ScGa$_2$In$_3$N$_6$ (C2/m, No. 12), under uniaxial strain of +2% in the [001] direction; r²SCAN; volume: 12 Å³ per atom
AlB$_3$N$_4$ (P$\bar{6}$m2, No. 187); LDA; volume: 10 Å³ per atom
rock salt TiN (Fm$\bar{3}$m, No. 225); r²SCAN; volume: 10 Å³ per atom [measured: volume 9.49 Å³/atom (diffraction)]
ilmenite NaSbO3 (R-3), -0.5% biaxial strain in the (0001) plane; PET-OMat-S (machine-learned potential); volume: 13 Å³ per atom [measured: unstrained NaSbO3 (R-3): volume 12.92 Å³/atom (diffraction)]